Calculated properties

We ran PBEsol on Cs3CuWSeS4 in No. 11 and found that its B_0 is 12 GPa. When Y2NF3 in I-42d is calculated with r²SCAN+rVV10, the B_0 is 128 GPa. When x-Ca2SiO4 in P21/c is calculated with r2SCAN, the B_0 is 79 GPa. We ran r2SCAN on ε-FeSi-type NiSi and found that its B_0 is 204 GPa. Experiment gives NiSi (P213) a bulk modulus of 161 GPa (powder, diamond anvil cell XRD at room temperature). When beta-Be3N2 is calculated with r2SCAN, the B_0 is 223 GPa. We ran r2SCAN on Ba2Pt2ZnIn in No. 115 and found that its B_0 is 47 GPa. We ran r²SCAN+rVV10 on Sr4BeSb2Te2 in No. 49 and found that its B_0 is 39 GPa. When Sr2MgGeO5 in No. 46 is calculated with r2SCAN, the B_0 is 95 GPa. We ran r²SCAN+rVV10 on Nb3Cl7 in No. 64 and found that its B_0 is 32 GPa. When Co5Au2Al6 in No. 166 is calculated with r2SCAN, the B_0 is 159 GPa. When Mg2Cu3Si in No. 213 is calculated with r2SCAN, the B_0 is 110 GPa. We ran r2SCAN on WMo2N3 in No. 123 and found that its B_0 is 347 GPa. We ran r²SCAN+rVV10 on Ba4Ir6O19 in I23 and found that its B_0 is 124 GPa. When CaTe2O5 in No. 60 is calculated with r2SCAN, the B_0 is 45 GPa. We ran r²SCAN+D4 on Te4O9 in No. 148 and found that its B_0 is 49 GPa. We ran r²SCAN+rVV10 on Ac5Sb4F3 in P-1 and found that its B_0 is 57 GPa.